First-principles data

tetragonal Ru2PtAl3 (P4/mmm) was studied in DFT (r2SCAN), where its length of lattice vector a equals 3.019 Å, its lattice constant c equals 8.912 Å, its ρ_calc equals 9.774 g/cm³, its avg. NN distance rNN equals 2.566 Å, its shortest Ru nearest-neighbour distance equals 2.530 Å and its longest Ru–X distance (X = first-shell neighbor) equals 2.602 Å. Within DFT (r2SCAN), orthorhombic Ru5RhAl6 (Cmmm) is found to have a length of lattice vector a of 4.213 Å, a lattice constant b of 12.64 Å, a lattice constant c of 5.969 Å, a ρ_calc of 8.045 g/cm³ and an avg. NN distance rNN of 2.576 Å. Hf4ZnGaN2 (P-6m2) (+1% uniaxial strain along [11-20]) was studied in DFT (r2SCAN), where its length of lattice vector a equals 3.213 Å, its lattice constant c equals 13.72 Å, its ρ_calc equals 11.80 g/cm³, its avg. NN distance rNN equals 2.386 Å, its shortest N nearest-neighbour distance equals 2.218 Å and its longest N–X distance (X = first-shell neighbor) equals 2.248 Å. La4Co2ZnCd2 (Pm) was studied in DFT (r2SCAN), where its length of lattice vector a equals 7.548 Å, its lattice constant b equals 3.856 Å, its lattice constant c equals 8.140 Å, its ρ_calc equals 7.156 g/cm³, its avg. NN distance rNN equals 2.774 Å and its ∠(a, c) of the conventional cell equals 109.3 °. MgPbSSe (R3m) (-1.2% uniaxial strain along [0001]) was studied in DFT (PBEsol), where its length of lattice vector a equals 4.000 Å, its lattice constant c equals 19.75 Å, its ρ_calc equals 6.235 g/cm³, its avg. NN distance rNN equals 2.757 Å, its shortest Pb nearest-neighbour distance equals 2.966 Å and its longest Pb–X distance (X = first-shell neighbor) equals 2.993 Å. monoclinic Bi4Sb2Se9 (Cm) was studied in r2SCAN+D3(BJ), where its length of lattice vector a equals 19.60 Å, its lattice constant b equals 4.102 Å, its lattice constant c equals 13.58 Å, its ρ_calc equals 6.984 g/cm³, its avg. NN distance rNN equals 2.855 Å and its ∠(a, c) of the conventional cell equals 128.8 °. Within DFT (r2SCAN), trigonal SnGeSi4 (P-3m1) is found to have a length of lattice vector a of 3.993 Å, a lattice constant c of 19.73 Å, a ρ_calc of 3.703 g/cm³ and an avg. NN distance rNN of 2.408 Å. Measurements on unstrained Ni3P (I-4) find a = 8.95, c = 4.385 Å (diffraction) and a density of 7.66 g/cm³ (X-ray). tetragonal trinickel phosphide (I-4) (+2.4% axial strain in the [001] direction) was studied in DFT (r2SCAN), where its length of lattice vector a equals 8.790 Å, its lattice constant c equals 4.428 Å, its ρ_calc equals 8.038 g/cm³, its avg. NN distance rNN equals 2.213 Å, its shortest Ni nearest-neighbour distance equals 2.187 Å and its longest Ni–X distance (X = first-shell neighbor) equals 3.009 Å.